Calculated properties

* Ni2PdIrSi2Ge2 (Pm): PET-OMat-S (machine-learned potential) (remark: without LO-TO splitting) maximum zone-center phonon frequency (no LO-TO splitting) 366 cm^-1
* orthorhombic perovskite BaPbO$_3$, +1% uniaxial strain along [100]: PBEsol (remark: without LO-TO splitting) maximum zone-center phonon frequency (no LO-TO splitting) 587 cm^-1
* TiTa (Cmmm), -2.4% uniaxial strain along [100]: EAM (force field) (remark: without LO-TO splitting) maximum zone-center phonon frequency (no LO-TO splitting) 246 cm^-1
* L12 Pt$_3$In (#221): PBE (remark: without LO-TO splitting) maximum zone-center phonon frequency (no LO-TO splitting) 174 cm^-1
* monoclinic ordered PtGe$_{0.5}$Si$_{0.5}$ (#11): PET-OMat-S (machine-learned potential) (remark: without LO-TO splitting) maximum zone-center phonon frequency (no LO-TO splitting) 376 cm^-1
* rhombohedral InAl$_2$BAs$_4$ (#160): GFN1-xTB (tight binding) (remark: without LO-TO splitting) maximum zone-center phonon frequency (no LO-TO splitting) 598 cm^-1
* hcp Cd (P63/mmc): r2SCAN (remark: doubtful: it relaxed to a cell whose proportions differ from the given one's by over 8%; without LO-TO splitting) maximum zone-center phonon frequency (no LO-TO splitting) 91 cm^-1
* tetragonal B$_3$P$_2$As (#119), -1% uniaxial strain along [100]: PBEsol (remark: without LO-TO splitting) maximum zone-center phonon frequency (no LO-TO splitting) 789 cm^-1
* trigonal MgZn$_2$O$_3$ (#156), +1.5% biaxial strain in the (0001) plane, other dimensions held: PBE (remark: without LO-TO splitting) maximum zone-center phonon frequency (no LO-TO splitting) 546 cm^-1
* NiCuAl2 (P4/mmm): PET-OMat-S (machine-learned potential) (remark: without LO-TO splitting) maximum zone-center phonon frequency (no LO-TO splitting) 346 cm^-1
* RbTaO3 (Amm2): PBE (remark: without LO-TO splitting) maximum zone-center phonon frequency (no LO-TO splitting) 538 cm^-1
* RbAgF3 (Pm-3m): SevenNet-0 (machine-learned potential) (remark: without LO-TO splitting) maximum zone-center phonon frequency (no LO-TO splitting) 329 cm^-1; vs experiment: RbAgF3 (tetragonal distorted perovskite, I4/mcm): highest zone-centre phonon 477 cm⁻¹ (powder, 300 K, Raman)
* Nb$_2$CAl MAX phase: MACE-MPA-0 (machine-learned potential) (remark: without LO-TO splitting) maximum zone-center phonon frequency (no LO-TO splitting) 537 cm^-1
* Al6As5Sb (Cm): GFN1-xTB (tight binding) (remark: without LO-TO splitting) maximum zone-center phonon frequency (no LO-TO splitting) 377 cm^-1
* tetragonal Ba$_2$FeNbO$_6$ (#123): CHGNet 0.3.0 (machine-learned potential) (remark: without LO-TO splitting) maximum zone-center phonon frequency (no LO-TO splitting) 644 cm^-1
* TiSiO4 (I-4): optB88-vdW (remark: doubtful: it relaxed to a cell whose proportions differ from the given one's by over 8%; without LO-TO splitting) maximum zone-center phonon frequency (no LO-TO splitting) 969 cm^-1